First-principles data

Ge₂O₈PbSi (Cmmm), on the lattice of SnGe2SiO8 / PBEsol (remark: doubtful) / direction-averaged optical dielectric constant 4.711 / n_∞ (orientational average) 2.171
CSn₁₅ (Amm2) / PBE / crystal density 5.542 g/cm3 / mean NN distance 2.709 Å / a 4.583 Å / unit-cell parameter b 18.18 Å / lattice parameter c 12.89 Å / avg. 1NN shell distance (Sn site) 2.829 Å
Al₂AsP (R3m), +3.6% biaxial strain in the (0001) plane / PET-OMat-S (machine-learned potential) / volume per atom 23.4 Å³/atom
Ga₃In₂N₆Sc (P31m) / MACE-MPA-0 (machine-learned potential) / arithmetic mean of the Voigt and Reuss shear moduli 54.02 GPa / modulus of elasticity (Hill average) 139.7 GPa / elastic stiffness constant C11 181.2 GPa / elastic stiffness constant C12 69.71 GPa / elastic stiffness constant C13 67.15 GPa / elastic stiffness constant C33 253.9 GPa
Cd₃P₂ (Ia3̄) / HSE06 / calculated direct band gap 0.753 eV [measured: Cd3P2 (P42/nmc): band gap 0.55 eV (bulk)]
O₄TiZr (P2₁) / PBEsol (remark: doubtful: it includes the strain energy of another functional's geometry) / formation energy from the elements -3.29 eV per atom [measured: O4TiZr (Pbcn): formation enthalpy -2024.1 kJ/mol (298 K)]
InTe (P63/mmc), -2.4% biaxial strain in the (0001) plane / PET-OMAD-S+D3(BJ) (machine-learned potential) / E_strained − E_unstrained 7.658 meV atom⁻¹ / avg. in-plane stress (+ = tension) -1.637 GPa
Cu₂In₂S₃Se (C2) / PBEsol (remark: doubtful: the gap is so narrow that the bands may be crossed or inverted) / calculated band-gap energy 0.02 eV [measured: CuInSe0.5S1.5 (alloy, I-42d): band gap 1.33 eV (film, 295 K, optical transmission)]